Q: What does r²SCAN give for Ti2CoPt2CuAl2 in P-4m2 (remark: not the ground state; doubtful: it includes the strain energy of another functional's geometry)?
A: The enthalpy of formation is -0.84 eV per atom.

Task: estimate the optPBE-vdW result for trigonal Nb2RhCu3Al2 in P3m1 (remark: doubtful: it includes the strain energy of another functional's geometry).
Answer: enthalpy of formation -0.22 eV per atom

Task: estimate the PET-OMat-S (machine-learned potential) result for trigonal Re2WS4Te2 in P3m1 (remark: doubtful: it includes the strain energy of another functional's geometry).
Answer: enthalpy of formation -0.16 eV per atom

Q: What does PBEsol give for tetragonal MnNi3Pt in I4mm (remark: not the ground state)?
A: The enthalpy of formation is 0.00 eV per atom.

Q: What does SevenNet-l3i5 (machine-learned potential) give for tetragonal Pb2ZrSnO6 in P4/mmm?
A: The enthalpy of formation is -1.88 eV per atom.

Task: estimate the r2SCAN+SOC result for orthorhombic Al2TaC2 in Immm.
Answer: enthalpy of formation 0.00 eV per atom

Q: What does r²SCAN give for orthorhombic BaCu3O4 in Cmmm (remark: doubtful: it includes the strain energy of another functional's geometry)?
A: The enthalpy of formation is -1.29 eV per atom.

Task: estimate the optB86b-vdW result for orthorhombic CaNiSi3 in Cmmm (remark: doubtful: it includes the strain energy of another functional's geometry).
Answer: enthalpy of formation -0.51 eV per atom

Q: What does PET-OMAD-S (machine-learned potential) give for hexagonal Ti6HfAl in P-6m2?
A: The enthalpy of formation is -0.07 eV per atom.

Q: What does OFR2 give for In5GaAs2Sb4 in Pm (remark: doubtful: it includes the strain energy of another functional's geometry)?
A: The enthalpy of formation is -0.05 eV per atom.

Task: estimate the rVV10 result for triclinic C10H10CuN2S8 in P-1.
Answer: enthalpy of formation -0.04 eV per atom

Q: What does HSE06 give for tetragonal TiNbGa2As2 in P4mm?
A: The enthalpy of formation is -0.53 eV per atom.

Task: estimate the SCAN result for trigonal CoIrNiSi6 in P3m1 (remark: doubtful: it includes the strain energy of another functional's geometry).
Answer: enthalpy of formation -0.47 eV per atom

Task: estimate the PBEsol result for tetragonal PbSnSTe in P4/mmm.
Answer: enthalpy of formation -0.34 eV per atom

As measured, ScB2 (P6/mmm) has a formation enthalpy of -307 kJ/mol (298 K, solute-solvent drop calorimetry).
Task: estimate the TM result for AlB2-type ScB2 in P6/mmm.
Answer: enthalpy of formation -0.88 eV per atom

Task: estimate the r²SCAN result for tetragonal U2Ir2In in P4/mbm (remark: doubtful).
Answer: enthalpy of formation -0.62 eV per atom

Q: What does PBEsol give for tetragonal NdAuIn3 in I4mm?
A: The enthalpy of formation is -0.46 eV per atom.

Task: estimate the MACE-MPA-0 (machine-learned potential) result for orthorhombic Ni5Al6 in Immm.
Answer: enthalpy of formation -0.62 eV per atom

Task: estimate the PBEsol result for rhombohedral Ga4Al3P4As3 in R3m.
Answer: enthalpy of formation -0.41 eV per atom

Task: estimate the r²SCAN result for orthorhombic Ti4Ru3Cu in Fmmm.
Answer: enthalpy of formation -0.63 eV per atom

Q: What does LDA give for monoclinic C6H2Br4 in P2_1/c (remark: doubtful: it includes the strain energy of another functional's geometry)?
A: The enthalpy of formation is 0.00 eV per atom.

Q: What does PBEsol give for Fe4Co3 in I4/mmm?
A: The enthalpy of formation is -0.02 eV per atom.

Q: What does r²SCAN give for tetragonal Ba6ZnAu in I4/mmm?
A: The enthalpy of formation is -0.24 eV per atom.

Q: What does PBEsol give for Mn5GaAl4 in P4/mmm?
A: The enthalpy of formation is -0.18 eV per atom.

Q: What does HSE06 give for hexagonal Ir3GaGe2 in P6/mmm (remark: doubtful: it includes the strain energy of another functional's geometry)?
A: The enthalpy of formation is -0.35 eV per atom.

Q: What does MACE-MPA-0 (machine-learned potential) give for monoclinic BaHfAs2O8 in C2/m?
A: The enthalpy of formation is -2.39 eV per atom.

Q: What does PBEsol give for VMoCu14 in Imm2?
A: The enthalpy of formation is 0.18 eV per atom.

Q: What does RPA@r2SCAN give for tetragonal GaIn2AlN4 in I4/mmm?
A: The enthalpy of formation is -0.15 eV per atom.

Task: estimate the PBEsol result for monoclinic FrAg2CuSe2 in C2/m.
Answer: enthalpy of formation -0.37 eV per atom

Task: estimate the MS0 result for hexagonal YPt2Sb in P6_3/mmc.
Answer: enthalpy of formation -1.05 eV per atom

Q: What does rSCAN give for tetragonal Ru2CoAl in P4/mmm (remark: doubtful: it includes the strain energy of another functional's geometry)?
A: The enthalpy of formation is -0.25 eV per atom.

Task: estimate the r²SCAN result for tetragonal ScPb2TaO6 in P4/mmm.
Answer: enthalpy of formation -2.58 eV per atom